Compound  Space group  System  Method  Remark  Result  observed
Li4AlTaO6  Amm2  (010) surface, 5.2 Å film  SevenNet-0 (machine-learned potential)  -  surface energy 0.48 J/m2  -
zirconium digermanide (ZrGe2)  Cmcm, orthorhombic  (0 0 1) surface plane, 9.4 Å slab  MS2  doubtful  DOS near EF (about ±0.2 eV) 0.342 states/eV per atom  -
BaGa2  P4/nmm, tetragonal  -  r2SCAN+D3(BJ)-ATM+SOC  -  DOS near EF (about ±0.4 eV) 0.267 states/eV per atom  -
Sn2SSe3  Pm, monoclinic  2D slab, 2L  HSE06@PBE  -  calculated band gap 1.30 eV  -
PdAu  R-3m, rhombohedral  Pt-on-Au substitution, sublattice concentration 1/16  LDA  -  ΔE_sub 0.37 eV  -
iron diantimonide (FeSb2)  Pnnm, orthorhombic  (0 0 1) surface plane, 6.2 Å slab  PBEsol  doubtful  work function Φ 4.33 eV  -
elemental silicon-I(1 1 1) surface  -  H-terminated 9.4 Å slab  PBE  -  conduction band minimum below the vacuum level 3.70 eV  -
nickel monoaluminide (NiAl)  -  (110)-oriented film, approx. thickness 8 Å, Cu instead of the outermost Al  PBE  -  DOS near EF (about ±0.2 eV) 0.521 states/eV per atom  -
α-cristobalite GeO2  P41212  -  PBE  -  cell volume per atom 15.8 Å^3/atom  GeO2 (P42/mnm): volume = 9.20 Å³/atom (diffraction)
WMoS2Se2  P-3m1, trigonal  Nb-on-W substitution, sublattice concentration 1/6  r2SCAN+D3(BJ)  -  lattice constant a 3.251 Å; lattice parameter c 25.19 Å; average distance from the dopant site to its 6 nearest neighbors 2.503 Å; relative change in mean atomic volume 0.174 %  -
OsFeSb3As  Pm  P substituting for Sb (next to 2 Fe, 1 Os and 3 Sb), 8.33% P  PBEsol  -  DOS near EF (about ±0.4 eV) 0.416 states/eV per atom; electron spin polarization in an energy window around EF -0.98 %; net spin magnetization integrated over the cell 0.709 μB; maximum spin magnetic moment on a single atom 0.443 μB  -
Ti3Nb2Ru5  P2/m, monoclinic  -  rSCAN  -  DOS near EF (about ±0.4 eV) 0.764 states/eV per atom  -
CaSeS  Cc  neutral S vacancy, 24-atom cell  PBEsol+D3(BJ)  -  calculated largest eigenvalue gap in the neighborhood of the Fermi level 0.785 eV; calculated gap between the highest occupied and lowest unoccupied levels 0.785 eV  -
Ga4P3As  R3m, rhombohedral  Ge-on-P substitution (site 1 of 3), sublattice concentration 1/12  MACE-MPA-0 (machine-learned potential)  -  ΔE_sub 1.07 eV  -
lanthanum scandium oxide (LaScO3)  R-3c, rhombohedral  -  PBEsol  -  average high-frequency dielectric constant 5.122; directionally averaged long-wavelength refractive index 2.263; refractive index difference ne − no -0.108  LaScO3 (Pnma): refractive index = 2.15 (film, ellipsometry at 400 nm)
CsCl-type cobalt monosilicide(1 1 0) surface  -  11.7 Å slab  WC  -  magnetic moment 0.20 μB per atom  -
Li16Nb2N8O  R-3, rhombohedral  neutral N interstitial, cell size N_atoms = 27  PBEsol  -  calculated largest eigenvalue gap in the neighborhood of the Fermi level 1.120 eV; calculated gap between the highest occupied and lowest unoccupied levels 0.663 eV  -
Cu2AlGaSe4  I-4  -  MACE-MPA-0 (machine-learned potential)  -  cell volume per atom 22.5 Å^3/atom  -
PtCu4  Immm, orthorhombic  -  MEAM (force field)  -  shear modulus (VRH average) 48.32 GPa; Young's modulus (Voigt–Reuss–Hill average) 131.5 GPa; Poisson's ratio νH in the Hill approximation 0.361; polycrystalline P-wave velocity 4.321 km/s; polycrystalline shear wave velocity 2.015 km/s; elastic Debye temperature θD 290.8 K  -
PbGeCSi(11-20) surface  R3m, rhombohedral  7.6 Å slab  PBE  doubtful  work function Φ 4.22 eV  -
PbSi5C6  P3m1, trigonal  neutral C vacancy defect (site 1 of 6), cell size N_atoms = 36  PBE  -  largest host-atom relaxation distance 0.143 Å  -
silicon(IV) oxide (SiO2)  C2, monoclinic  N-on-O substitution (site 3 of 5), sublattice concentration 1/16  PBEsol  -  lattice constant a 7.624 Å; b 12.08 Å; lattice parameter c 4.976 Å; average distance from the dopant site to its 2 nearest neighbors 1.704 Å; relative change in mean atomic volume 1.325 %  -
fcc aluminium  -  neutral Al interstitial, 27-atom host supercell, chemical potentials taken from the elemental phases  PBE  -  defect formation energy 3.99 eV  -
MoCrC2(10-10) surface  P-3m1, trigonal  7.3 Å slab  PBE+D2  doubtful: it includes the strain energy of another functional's geometry  surface energy 2.89 J/m2  -